Formula	Symmetry	Case	Theory	Remark	Result	measured
ZnZrO₃ (zinc zirconate)	Pnma	-	HSE06 hybrid DFT	-	calculated direct gap Eg,dir 4.854 eV	-
Cu3VS2Te2	Cmm2	-	HSE06 hybrid DFT	-	calculated direct gap Eg,dir 1.602 eV	-
InGa2P3	Cmc21	-	revM06	-	calculated direct gap Eg,dir 3.396 eV	-
rock-salt lithium fluoride	-	biaxially strained by +0.8% in the (110) plane	DD-r2SCANH	-	calculated direct gap Eg,dir 15.39 eV	unstrained LiF (Fm-3m): band gap 14.0 eV
Ba₄P₂O	Cmce	biaxially strained by -1% in the (001) plane	r2SCAN meta-GGA	-	calculated direct gap Eg,dir 1.309 eV	-
Li₂BaS₂	P3̄m1	-	PBE0	-	calculated direct gap Eg,dir 4.855 eV	-
AlGa₂NAs₂	Imm2	uniaxial [100] strain of +2.25%	M08-SO	-	calculated direct gap Eg,dir 2.659 eV	-
BaSe₃ (barium triselenide)	P4̄2₁m	-	HSE06 hybrid DFT	-	calculated direct gap Eg,dir 2.015 eV	smallest direct gap 1.7 eV (powder, optical absorption edge)
ordered GaTe₀.₅Se₀.₅	R3m	biaxially strained by +3% in the (0001) plane	HSE06+D3	-	calculated direct gap Eg,dir 0.825 eV; elastic strain energy 14.61 meV atom⁻¹; direction-averaged in-plane stress σip (positive for tension) 2.740 GPa	GaTe0.5Se0.5 (alloy, monoclinic, C2/m): band gap 1.8 eV (nanostructure, photoluminescence)
tetragonal yttrium niobate	-	-	PBE0	-	calculated direct gap Eg,dir 6.410 eV	YNbO4 (C2/c): optical gap 4.1 eV (absorbance spectrum)
LaLiSTe	R3̄m	biaxially strained by +0.75% in the (101̄0) plane	HSE12s	-	calculated direct gap Eg,dir 3.240 eV; elastic strain energy 0.655 meV atom⁻¹; direction-averaged in-plane stress σip (positive for tension) 0.501 GPa	-
ordered BeZnS₁.₂₅Se₀.₇₅	R3m	-	HSE06 hybrid DFT	-	calculated direct gap Eg,dir 3.260 eV	-
K₇TaO₆	R3	-	DD-RSH-CAM	-	calculated direct gap Eg,dir 5.354 eV	-
BeCu₂SnTe₄	I4̄2m	-	HSE06 hybrid DFT	doubtful	calculated direct gap Eg,dir 0.486 eV	-
BiSbV₂O₈	P2	biaxially strained by +1.5% in the (100) plane	HISS+SOC	-	calculated direct gap Eg,dir 3.882 eV	-
K3Cu3P2	R-3m	-	LC-ωPBE+SOC	-	calculated direct gap Eg,dir 6.296 eV	-
Zn₂GeO₄ (zinc germanate)	Cmmm	-	PBEsol+D3(BJ)	-	calculated direct gap Eg,dir 1.237 eV	Zn2GeO4 (R-3): band gap 4.68 eV
Na₃Ag₃Sb₂	R3̄m	uniaxial [0001] strain of +1%	r2SCAN0	-	calculated direct gap Eg,dir 1.925 eV; elastic strain energy 0.331 meV atom⁻¹; uniaxial normal stress (compression negative) 0.402 GPa	-
gamma-GaSe	R3m	+4.5% shear strain between [11-20] and [1-100]	GLLB-SC	-	calculated direct gap Eg,dir 1.812 eV	unstrained GaSe (R3m): band gap 2.0 eV
LiYS₂	I4̄2d	-	QSGW	-	calculated direct gap Eg,dir 5.457 eV	-
BiSeO	I4/mmm	2 GPa	HSE06 hybrid DFT	-	calculated direct gap Eg,dir 1.320 eV	-
Cd₄Zn₃S₅Te₂	R3m	biaxially strained by -0.5% in the (0001) plane	HSE06 hybrid DFT	-	calculated direct gap Eg,dir 0.467 eV; elastic strain energy 0.378 meV atom⁻¹; direction-averaged in-plane stress σip (positive for tension) -0.489 GPa	-
Sn₃SeTe₂	Immm	same cell size and shape as Pb₃SeTe₂	HSE06 hybrid DFT	-	calculated direct gap Eg,dir 0.250 eV	-
KNa₂POS₃	Cm	0.5 GPa	r2SCAN meta-GGA	-	calculated direct gap Eg,dir 3.608 eV	-